Simulation summary

With r²SCAN, we obtain for CuMn3P2 in P-4m2 a maximum magnetic moment on an individual atom of 3.69 μB, a saturation magnetic polarisation J_s of 0.52 T, a magnitude of the spin polarization at the Fermi level of 71 % and an energy advantage of parallel spin alignment over the best alternative arrangement of -227.7 meV per magnetic atom. With GGA-PBE, we obtain for KCr3Se3 in P63/m a ρ of 4.78 g/cm^3, a decomposition energy (negative if stable) of -53 meV/atom, a crystal binding energy relative to isolated atoms of 3.68 eV/atom and a Fermi-level density of states of 0.15 per eV per atom. With r²SCAN, we obtain for CsK2As7 in Cc a ρ of 3.57 g/cm^3 and a crystal binding energy relative to isolated atoms of 2.72 eV/atom. With GGA-PBEsol, we obtain for beta-Ag2Te a volume of 21.8 Å³/atom. Experiment gives Ag2Te (P21/c) a volume of 22.61 Å³/atom (diffraction). Calculations on CoGeLiNi in F-43m with r²SCAN yield a ρ of 7.43 g/cm^3, a crystal binding energy relative to isolated atoms of 3.95 eV/atom and a Fermi-level density of states of 0.29 per eV per atom. With r²SCAN, we obtain for F2Hg in I-4m2 a net spin moment of 0.00 μB/atom. With r²SCAN, we obtain for CoGaMn2 in R-3m a ΔE_f of -0.13 eV/atom. Calculations on picotpaulite (Fe2S3Tl) with r²SCAN yield a ρ of 5.02 g/cm^3 and a decomposition energy (negative if stable) of -20 meV/atom. In the lab, Fe2S3Tl (picotpaulite) shows a density of 5.23 g/cm³. With r²SCAN, we obtain for B5CrNi3 in Cmcm a volume of 7.8 Å³/atom. Calculations on Ba2Pt9Ag2Zn6 in R-3m with r²SCAN yield a net spin moment of 0.00 μB/atom. Calculations on LiLuSn in F-43m with r²SCAN yield a volume of 22.4 Å³/atom. Calculations on MoTcO5 in Pnma with r2SCAN+U yield a volume of 14.9 Å³/atom. With HSE, we obtain for MgSiF6 in R-3 a calculated band gap of 10.41 eV. With HSE, we obtain for Sr3Mg3Sb4 in I-43d a calculated band gap of 1.36 eV. With r²SCAN, we obtain for alpha-Ti in P6_3/mmc a G of 54 GPa and a Young modulus of 139 GPa. Measurements on it find a shear modulus of 43.8 GPa (293 K) and a Young's modulus of 110 GPa (annealed). Calculations on HfLi2MgS4 in I-4m2 with r²SCAN yield a volume of 17.6 Å³/atom.